hcp Lu / GGA-PBEsol / bulk elastic modulus 51 GPa [experiment: bulk modulus 47.6 GPa (hcp)]
hcp Dy [P63/mmc] / revPBE / atomic volume 33.0 Å³ per atom [experiment: volume 31.52 Å³/atom (diffraction)]